Calculated properties

Ru3Co5 (space group #25) | BEEF-vdW | average DOS within approximately ±0.4 eV of the Fermi level 1.187 states/eV per atom | electron spin polarization in an energy window around EF -21.69 % | largest atomic spin magnetic moment 1.722 μ_B
FeCo2Ni4(11-20) surface (space group #160), 3.7 Å thick film | PBEsol | average DOS within approximately ±0.2 eV of the Fermi level 1.351 states/eV per atom | electron spin polarization in an energy window around EF -76.70 % | largest atomic spin magnetic moment 2.921 μ_B
Nb5Mo (space group #123) | MACE-MPA-0 (machine-learned potential) | ΔHf -0.04 eV per atom
Y3PSb2(110) surface (space group #139), 11.9 Å thick film | PBEsol | average DOS within approximately ±0.2 eV of the Fermi level 0.137 states/eV per atom
FeAl6 (space group #63), Ni substituting for Al (site 3 of 3), 1/24 substitution | r2SCAN | average DOS within approximately ±0.4 eV of the Fermi level 0.303 states/eV per atom
Zr6PdIn(100) surface (space group #139), 11.0 Å thick film | r2SCAN | average DOS within approximately ±0.2 eV of the Fermi level 1.129 states/eV per atom
Zr4NiP (space group #124), Pt substituting for Ni, 12.5% Pt doping | HSE06 | average DOS within approximately ±0.4 eV of the Fermi level 0.656 states/eV per atom
TiNbO4 (space group Cm) | PBEsol+DMFT | highest long-lived on-site d-electron moment in the paramagnetic (PM) phase 0.304 μ_B | max. d-shell μ_inst 1.438 μ_B
Na2ZrTeO6 (space group R-3), (11-20) surface, 5.5 Å film | sX-LDA | ionisation energy 7.29 eV
KGaCr2O8 (space group #12) | HSE06 | calculated largest energy gap near the Fermi level 3.873 eV | calculated electronic gap between occupied and empty levels 3.873 eV
spinel GeCu2O4 (space group #141), Ga substituting for Ge, 1/4 substitution | r2SCAN | lattice constant a 5.550 angstrom | mean distance between the dopant and its 4 nearest neighbours 1.861 angstrom | relative change in volume per atom -0.170 %
UO3 (space group #19) | HISS | calculated Eg^dir 5.064 eV; vs experimental value: UO3 (P21): band gap 2.17 eV (experimental value quoted from Idriss)
BiSeBr (space group #186), sheet, 2-layer slab | r2SCAN-L (remark: doubtful) | electron affinity (EA) 5.08 eV
YTaN2 (space group Pnma), (010) surface, 4.8 Å film | r2SCAN | electron work function 3.40 eV
RhPd4Ni4 (space group #139) | r2SCAN | transverse acoustic velocity vT in polycrystalline form 2.619 km/s | ΘD (elastic) 371.2 K
Hf4TaSSe9 (space group #1), neutral vacancy on the Se sublattice (site 2 of 9), calculated in a cell of 30 atoms | mBEEF | average DOS within approximately ±0.4 eV of the Fermi level 0.307 states/eV per atom